Computed values

Sc<sub>2</sub>ZnSb<sub>4</sub> in P-4m2 was studied in GGA-PBEsol, where its enthalpy of formation equals -0.5 eV per atom. Sr<sub>3</sub>Al<sub>2</sub>SnGe in Imm2 was studied in PET-OMat-S (machine-learned potential), where its volume per atom equals 30 Å³ per atom. Within r²SCAN, PtS in P42/mmc is found to have a lattice parameter along the a axis of 3.496 Å, a cell length c of 6.111 Å, a volumetric mass density of 10.10 g/cm^3, an avg. NN distance r<sub>NN</sub> of 2.322 Å, a minimum distance from S to its nearest neighbors of 2.322 Å and a maximum first-shell bond length around sulfur of 2.322 Å. In experiments on it, a = 3.47, c = 6.11 Å (cooperite, 298 K, X-ray diffraction) and the density is 10.25 g/cm³ (tetragonal, 298 K). Fe<sub>2</sub>Cu<sub>4</sub>InGa in P4/mmm (cell parameters taken from Fe<sub>2</sub>Rh<sub>4</sub>InGa) was studied in MGGAC, where its net magnetization equals 0.8 μ_B/atom. Hg4S3Te in Pm was studied in r²SCAN (remark: without LO-TO splitting), where its highest phonon wavenumber at q = 0 (without LO–TO splitting) equals 268 cm-1. Within r²SCAN, Sr<sub>2</sub>MnTaO<sub>6</sub> in Fm-3m is found to have a volumetric mass density of 6.720 g/cm^3, an avg. NN distance r<sub>NN</sub> of 2.145 Å, a lattice parameter along the a axis of 7.944 Å and a mean distance d<sub>avg</sub> of the 6 nearest atoms from the Mn site of 1.995 Å. AlMnPd6 in P4/mmm was studied in PBEsol+DMFT, where its theoretical band gap equals 0.0 eV. Within optB88-vdW, LiLuCl4 in I41/a is found to have a theoretical E<sub>g</sub>^dir of 4.554 eV. Within r²SCAN, ZrTa<sub>3</sub>Pt<sub>2</sub>Ge<sub>4</sub> in Cm (-1% uniaxial strain parallel to [001]) is found to have a volume per atom of 17 Å³ per atom. Within MEAM (force field), Mn<sub>6</sub>FeCo<sub>5</sub> in Immm (remark: without LO-TO splitting) is found to have a highest phonon wavenumber at q = 0 (without LO–TO splitting) of 260 cm-1. Within r²SCAN, Ag2InF5 in Cmcm is found to have an electron effective mass of 0.51 m_e. Within GGA-PBEsol, MnCo7 in P-6m2 (remark: doubtful) is found to have an incompressibility of 227 GPa. Within HISS, MnPdNi<sub>4</sub> in F-43m (parallel magnetic moments) is found to have a theoretical band gap of 0.0 eV. Pb<sub>2</sub>CdHgSe<sub>4</sub> in P3m1 was studied in GGA-PBEsol, where its enthalpy of formation equals -0.3 eV per atom. PdNiInBi in P4mm was studied in r²SCAN, where its lattice parameter along the a axis equals 3.751 Å, its cell length c equals 5.471 Å, its volumetric mass density equals 10.54 g/cm^3 and its avg. NN distance r<sub>NN</sub> equals 2.647 Å. YLuFe<sub>2</sub>CGe<sub>2</sub> in Cm was studied in r²SCAN, where its mean distance d<sub>avg</sub> of the 2 nearest atoms from the Lu site equals 2.529 Å. Within r²SCAN, Na4TeO5 in I4 (+0.5% biaxial strain in the (110) plane) is found to have a volume per atom of 13 Å³ per atom. As measured, unstrained Na4TeO5 (P-1) has a volume of 11.88 Å³/atom (diffraction). Within MACE-MPA-0 (machine-learned potential), ScAl<sub>4</sub>N<sub>5</sub> in Immm (biaxial ε<sub>∥</sub> = -3.6%, (001) plane) is found to have a volume per atom of 9 Å³ per atom. Within PET-MAD-S 1.6 (machine-learned potential), AuCuIn<sub>2</sub>Si<sub>4</sub> in P3m1 is found to have a lowest zone-center optical phonon frequency (negative if imaginary) of 29.84 cm-1. Within HSE, Mg<sub>2</sub>Pb<sub>4</sub>I<sub>11</sub>Br in Pm is found to have a theoretical E<sub>g</sub>^dir of 3.089 eV. Within SCAN, V2Se3 in R-3c is found to have a DOS near E<sub>F</sub> (about ±0.2 eV) of 0.827 states/eV per atom. Within HSE06+D3(BJ), C<sub>2</sub>H<sub>8</sub>ClN<sub>5</sub>O in P-1 (-3% uniaxial strain parallel to [001]) (remark: doubtful) is found to have an electron effective mass of 4.47 m_e. TaMoCN in P3m1 was studied in HSE, where its theoretical band gap equals 0.0 eV. alpha-AgAlO<sub>2</sub> (+1.5% uniaxial strain parallel to [11-20]) was studied in HLE16, where its median photon energy hν for optical transitions equals 6.660 eV.